{"formula": "monoclinic AlBe12B6", "sg": "C2/m, No. 12", "xc": "DFT (r2SCAN)", "variation of reflectance R with polarisation at 633 nm [points]": 3, "color coordinate difference a* − b*": -98}
{"formula": "rhombohedral Pt2MgBaO6", "sg": "R-3, No. 148", "case": "temperature: 300", "xc": "Boltzmann equation in PET-MAD, on a structure that the potential relaxed and DFT didn't", "wave-like tunneling fraction of κ_L at room temperature from the Boltzmann transport equation with a machine learning potential [%]": 1.11, "fractional four-phonon scattering rate Γ_4/Γ_tot of heat-carrying phonons at room temperature from the Boltzmann transport equation (BTE) using an ML interatomic potential [%]": 4.7, "phonon mean free path at 50% cumulative lattice thermal conductivity at room temperature (BTE, machine-learning potential) [nm]": 36.0, "phonon thermal conductivity along a at room temperature from the BTE with MLIP force constants [W m-1 K-1]": 12.67, "κ_lat along the b axis at room temperature from the phonon Boltzmann equation with a machine-learned potential [W m-1 K-1]": 12.67, "κ_L,c(300 K) from MLIP + phonon BTE [W m-1 K-1]": 4.33}
{"formula": "tetragonal lead diselenide (PbSe2)", "sg": "I4/mcm, No. 140", "xc": "r2SCAN+rVV10", "magnetization M [μB/atom]": 0.00}
{"formula": "orthorhombic PtPd2", "sg": "Pnma, No. 62", "case": "(203) surface", "xc": "r2SCAN+rVV10", "electron work function [eV]": 5.45}
{"formula": "rhombohedral Fe15Ti6Si7", "sg": "R-3, No. 148", "xc": "DFT (r2SCAN)", "remark": "the magnetic order is undecided", "magnetization M [μB/atom]": 0.14}
{"formula": "rock-salt indium(II) telluride", "xc": "r2SCAN+rVV10", "lowest principal plasma energy [eV]": 6.73, "ω_p,mid/ω_p,max (principal values)": 1, "solar absorptance α_s (flat surface) [%]": 38, "Q_LSP (−ε′/ε″) at 350 nm": 0.09, "power reflection coefficient at 350 nm [%]": 47, "variation of reflectance R with polarisation at 350 nm [points]": 0}
{"formula": "tetragonal MgSiTe5", "sg": "I-4, No. 82", "xc": "r2SCAN+rVV10", "bulk modulus K [GPa]": 23}
{"formula": "rhombohedral MgGe3Se6", "sg": "R3, No. 146", "xc": "r2SCAN+rVV10", "magnetization M [μB/atom]": 0.00}
{"formula": "hexagonal gallium monophosphide", "case": "temperature: 900, bands: hse06, carriers: electrons, doping: 19", "xc": "strained cells' stresses (r2SCAN)", "longitudinal (P-wave) modulus fed into AMSET [GPa]": 164}
{"formula": "SrCu2Al", "sg": "P63/mmc", "case": "(0001) surface", "xc": "DFT (PBEsol)", "γ_surf [J m-2]": 0.86}
{"formula": "AlB2-type magnesium diboride", "xc": "isotropic Eliashberg theory in r2SCAN", "isotropic Migdal–Eliashberg critical temperature [K]": 15.3, "experimental value": "superconducting temperature = 39 K (natural boron isotope mixture)"}
{"formula": "trigonal Ni2Cu7Te12", "sg": "P-31m, No. 162", "xc": "r2SCAN+rVV10", "modulus of rigidity [GPa]": 24, "modulus of elasticity in tension [GPa]": 65}
{"formula": "triclinic Ta4PdCs6Cl4F24", "sg": "P-1, No. 2", "xc": "r2SCAN+rVV10", "ρ_calc [g/cm³]": 4.62, "E_hull (compound itself excluded from the hull) [meV/atom]": 5, "cohesive energy [eV/atom]": 4.99}
{"formula": "WC-type VN", "sg": "P-6m2", "case": "(10-10) surface", "xc": "DFT (r2SCAN)", "γ_surf [J m-2]": 3.50}
{"formula": "hexagonal NbZr2C3", "sg": "P63/mmc, No. 194", "case": "(10-12) surface", "xc": "DFT (r2SCAN)", "γ_surf [J m-2]": 2.47}
{"formula": "trigonal Ta2Ni4O9", "sg": "P-3c1, No. 165", "xc": "r2SCAN+U", "maximum local moment m_max [μ_B]": 1.70, "saturation magnetization [T]": 0.00, "E(lowest non-FM order) − E(FM) [meV per magnetic atom]": -7}
{"formula": "monoclinic diantimony triselenide (Sb2Se3)", "sg": "C2/m, No. 12", "xc": "r2SCAN+rVV10", "bulk modulus K [GPa]": 28, "experimental value": "Sb2Se3 (Pnma): bulk modulus = 30 GPa (powder, pressure-volume equation of state)"}
{"formula": "tetragonal SnZnTeO6", "sg": "P42nm, No. 102", "xc": "DFT (r2SCAN)", "modulus of rigidity [GPa]": 89, "modulus of elasticity in tension [GPa]": 230}
{"formula": "cubic Pt3CaS4", "sg": "Pm-3n, No. 223", "xc": "r2SCAN+rVV10", "magnetization M [μB/atom]": 0.00}
{"formula": "orthorhombic CrBeLuO4", "sg": "Pnma, No. 62", "xc": "hybrid DFT (HSE06)", "calculated lowest direct bandgap [eV]": 4.43, "calculated band gap with SOC [eV]": 4.28}
{"formula": "Ba2CePtO6", "sg": "Fm-3m", "xc": "hybrid DFT (HSE06)", "calculated lowest direct bandgap [eV]": 3.23}
{"formula": "orthorhombic tungsten monoboride (WB)", "sg": "Cmcm, No. 63", "xc": "DFT (r2SCAN)", "bulk modulus K [GPa]": 354, "experimental value": "WB (I41/amd): bulk modulus = 381 GPa (powder, radial X-ray diffraction in a diamond anvil cell to 36 GPa)"}
{"formula": "trigonal Mg12LuLiSe13S", "sg": "P3m1, No. 156", "case": "gap: G0W0, wavelength: 589, thickness: 500", "xc": "DFT (r2SCAN)", "calculated Kane energy E_P of the lowest direct interband transition [eV]": 0.01}
{"formula": "cubic Cu7LaO12", "sg": "Im-3, No. 204", "xc": "r2SCAN+U", "ρ_calc [g/cm³]": 6.62, "E_hull (compound itself excluded from the hull) [meV/atom]": 83}